Computed values

* Fe₄MnGa₅ (P4/mmm): v2-sregTM net magnetization 0.44 μB/atom
* CoO2 (R-3m): r2SCAN+rVV10 net magnetization 0.33 μB/atom
* BaTaCoO₆ (P312), in the BaTaRhO₆ lattice: DFT-LDA net magnetization 0.22 μB/atom
* FeNi3S4 (P-43m): DFT (PBEsol) net magnetization 0.06 μB/atom
* SrRuO3 (Imma): DFT (PBEsol) net magnetization 0.36 μB/atom [experiment: SrRuO3 (orthorhombic distorted perovskite (GdFeO3 type), Pnma): saturation moment per atom = 0.28 μB (high-field magnetization)]
* NbCo₂ (P6₃/mmc), -1.6% (0001) biaxial strain: DFT (PBEsol) (remark: doubtful) net magnetization 0.03 μB/atom
* infinite-layer LaNiO₂, external pressure of 10 GPa: vdW-DF-cx net magnetization 0.00 μB/atom
* MnCo2In3 (P4/mmm): PBEsol+SOC net magnetization 0.68 μB/atom
* GdSc₂ZnN (P4/mmm), external pressure of 2.5 GPa: PBEsol+SOC net magnetization 1.47 μB/atom
* FeTaTe₃ (P2₁/m), FM state: HLE17 net magnetization 0.45 μB/atom
* CrMo₄Ni (P3m1), in the WMo₄Ni lattice: BEEF-vdW net magnetization 0.16 μB/atom
* OsCl4 (Cmmm), +2% biaxial strain in the (001) plane, other dimensions held: BEEF-vdW net magnetization 0.00 μB/atom
* Cu3Co2PtNi2 (Fmmm): r2SCAN meta-GGA net magnetization 0.68 μB/atom
* Rb₃MnO₄ (I4̄2m): r2SCAN meta-GGA net magnetization 0.25 μB/atom
* Fe7Co5PtNi (P4mm), at 20 GPa: PBEsol+SOC net magnetization 2.02 μB/atom
* chromium sulfide chloride (Pmmn), +1% (001) biaxial strain: TASK net magnetization 1.00 μB/atom
* CoAg (R3̄m), (0001) biaxial strain, ε_∥ = +1.6%, ε_⊥ = 0: DFT-LDA net magnetization 0.82 μB/atom
* NpBi (Fm-3m): HSE06 hybrid DFT net magnetization 1.99 μB/atom
* CrTlF6 (R-3): PBEsol+SOC net magnetization 0.12 μB/atom
* Nb2TaVPb4Sb4 (I4mm): MGGAC net magnetization 0.18 μB/atom
* SrMnIn₃ (Pm3̄m), +2% strain along the [001] axis, no transverse cell relaxation: r2SCAN+rVV10 net magnetization 0.00 μB/atom
* NiCu₃O₆ (Cmmm): MS0 net magnetization 0.43 μB/atom
* CeAu2Si2 (I4/mmm): DFT-LDA net magnetization 0.12 μB/atom
* DyHO₂ (P2₁/m): OFR2 net magnetization 1.25 μB/atom
* europium diselenide (P4/nmm): PBEsol+SOC net magnetization 2.10 μB/atom [experiment: EuSe2 (tetragonal, I4/mcm): saturation moment per atom = 2.333 μB (single crystal, in a saturating field, 2 K, isothermal magnetisation)]
* CrPt2 (Immm), on the lattice of NbPt2: r2SCAN+rVV10 net magnetization 0.98 μB/atom
* Mn₂Fe₅Pt₃ (P2/m), in the Mn₂Fe₅Ni₃ lattice: DFT (PBEsol) (remark: doubtful) net magnetization 0.47 μB/atom
* Fe₅Pd₆Ge (Immm): DFT (PBEsol) net magnetization 1.34 μB/atom
* Fe₃Co₄Pd (Pm), +0.75% (001) biaxial strain: DFT (PBEsol) net magnetization 1.87 μB/atom
* Fe₅Co₆Ga (Cmmm), shear strain of +0.75% between the [001] and [010] directions: r2SCAN meta-GGA net magnetization 2.07 μB/atom
* PrFeSiGe (Amm2), -3% uniaxial strain along [001], other dimensions held: DFT (PBEsol) net magnetization 0.46 μB/atom
* Cu3Au-type Ni₃In, shear strain of +4.5% between the [001] and [110] directions: MS2 net magnetization 0.27 μB/atom